## K2NiF4-type Rb2MgF4 (space group I4/mmm), on the lattice of Rb2MnF4
PBE results
CBM effective mass: 0.50 m_0

## ordered Sn0.75Ge0.25O (space group Cm)
HSE06@PBE results
theoretical minimum direct energy gap: 2.554 eV

## HfCrGa4 (space group Pmmm)
PBE results
crystallographic density Dx: 8.318 g/cm3
mean nearest-neighbour (NN) spacing: 2.653 Å
cell length a: 2.967 Å
b: 4.205 Å
lattice parameter c: 8.151 Å
average Cr-site bond length (14 nearest neighbors): 2.940 Å

## ordered Ta0.5Nb0.5N (space group P-6m2), P = 3 GPa
LDA results
theoretical E_gap: 0.00 eV

## FeCo2Pd (space group P2/m)
SevenNet-l3i5 (machine-learned potential) results
incompressibility: 198 GPa

## In2SeS (space group Pmn21)
PBE results
remark: without LO-TO splitting
ω_max(Γ): 296 1/cm

## tiemannite (mercury selenide), +1.5% biaxial strain parallel to (001)
Stillinger-Weber (force field) results
lowest Γ-point phonon frequency excluding acoustic modes (imaginary reported as negative): 213.1 1/cm

## PbHg2SnO5 (space group P3m1)
LAK results
remark: doubtful: it includes the strain energy of another functional's geometry
ΔEf: -0.81 eV per atom

## calcite-type zinc carbonate
PBE0@PBE results
theoretical minimum direct energy gap: 7.743 eV

## Ta2WCo9 (space group R3m)
vdW-DF-cx results
electronic density of states near the Fermi level (within about 0.4 eV): 0.990 states/eV per atom

## ordered In0.25Ga0.75P (space group P-4m2), using the InGa3As4 cell parameters
PBEsol results
Hill shear modulus: 40.78 GPa
Young's modulus (Voigt–Reuss–Hill average): 93.73 GPa
single-crystal elastic constant C11: 103.4 GPa
single-crystal elastic constant C12: 5.51 GPa
single-crystal elastic constant C13: 23.95 GPa

## SrAl2ZrO6 (space group P4/mmm)
MACE-MPA-0 (machine-learned potential) results
single-crystal elastic constant C44: 134.1 GPa
Voigt-Reuss-Hill Poisson ratio ν_VRH: 0.222
isotropic aggregate VP: 8.106 km/s
S-wave velocity of the polycrystalline material: 4.848 km/s
Debye temperature derived from elastic moduli: 733.8 K

## InGa2Bi3 (space group I-4m2)
PBE results
cell length a: 4.652 Å
lattice parameter c: 19.81 Å
crystallographic density Dx: 6.826 g/cm3
mean nearest-neighbour (NN) spacing: 2.831 Å
shortest In–neighbor distance in the first coordination shell: 2.938 Å
longest In bond length in the first coordination shell: 2.938 Å

## ZrSnSe4 (space group P2/m)
r2SCAN results
remark: doubtful: it includes the strain energy of another functional's geometry
ΔEf: -0.92 eV per atom

## NiAs-type molybdenum mononitride (space group P6_3/mmc), +3% strain along [1-100], no Poisson relaxation
LDA results
electronic density of states near the Fermi level (within about 0.2 eV): 0.492 states/eV per atom
mean Fermi velocity ⟨vF⟩: 6.609 10⁵ m/s

## ScInSi2O7 (space group C2), uniaxially strained by +2% along [010]
LDA results
energy difference ΔE with respect to the unstrained lattice: 1.686 meV/atom
uniaxial stress (tension positive): 2.369 GPa

## ZnZr2 (space group I4/mmm), using the AuZr2 cell parameters
LDA results
mean nearest-neighbour (NN) spacing: 2.906 Å
average Zn-site bond length (12 nearest neighbors): 3.019 Å

## WNbC (space group R3m), using the WMoC cell parameters
PBEsol results
mean nearest-neighbour (NN) spacing: 2.097 Å
average Nb-site bond length (3 nearest neighbors): 2.129 Å

## Pb2GeSe3 (space group P-3m1)
PBEsol results
cell length a: 4.168 Å
lattice parameter c: 10.32 Å
crystallographic density Dx: 7.743 g/cm3
mean nearest-neighbour (NN) spacing: 2.926 Å
shortest Ge–neighbor distance in the first coordination shell: 2.829 Å
longest Ge bond length in the first coordination shell: 2.829 Å

## Ti2NbVO8 (space group Pmmm)
PBEsol results
mean atomic volume: 10.6 A^3/atom

## HfSiC2 (space group P6_3mc)
LAK results
CBM effective mass: 0.39 m_0

## WMoCSi (space group P3m1)
PET-MAD-S 1.6 (machine-learned potential) results
Hill shear modulus: 141.6 GPa
Young's modulus (Voigt–Reuss–Hill average): 359.8 GPa
single-crystal elastic constant C11: 416.4 GPa
single-crystal elastic constant C12: 135.1 GPa
single-crystal elastic constant C13: 211.1 GPa
single-crystal elastic constant C33: 407.9 GPa

## TaWSSe3 (space group P3m1), (11-20) in-plane biaxial strain of -3.6%, no out-of-plane cell relaxation
r2SCAN+rVV10 results
electronic density of states near the Fermi level (within about 0.2 eV): 0.397 states/eV per atom

## molybdenum diarsenide (MoAs2) (space group C2/m), initial symmetry C2/m
PBEsol results
mean atomic volume: 16.6 A^3/atom
expt.: MoAs2 (C2): volume = 16.77 Å³/atom (diffraction)

## Mg3Sb (space group Pm-3m)
PBEsol results
incompressibility: 45 GPa

## Hf2Ta3C5 (space group C2/m)
PET-MAD-S 1.6 (machine-learned potential) results
Hill shear modulus: 149.0 GPa
Young's modulus (Voigt–Reuss–Hill average): 371.1 GPa
Voigt-Reuss-Hill Poisson ratio ν_VRH: 0.245
isotropic aggregate VP: 5.661 km/s
S-wave velocity of the polycrystalline material: 3.290 km/s
Debye temperature derived from elastic moduli: 480.4 K

## Pb5ZnS4Se2 (space group C2/m)
PBE results
reciprocal of the direction-averaged inverse hole effective mass: 0.291 m_0

## S2MoO9 (space group P4/mmm)
PBEsol results
ΔEf: -0.58 eV per atom

## N-phase sodium niobate, +1.5% strain along [0001], no Poisson relaxation
SevenNet-0 (machine-learned potential) results
energy difference ΔE with respect to the unstrained lattice: 1.454 meV/atom
uniaxial stress (tension positive): 2.436 GPa

## fluorite-type copper dialuminide
PW91 results
electronic density of states near the Fermi level (within about 0.2 eV): 0.284 states/eV per atom
mean Fermi velocity ⟨vF⟩: 11.34 10⁵ m/s

## ZrSnS2Se2 (space group Cm), +1.2% biaxial strain in the (100) plane
PBE+D3(BJ) results
mean atomic volume: 24.0 A^3/atom

## HfV (space group P-6m2)
PBE results
ΔEf: 0.36 eV per atom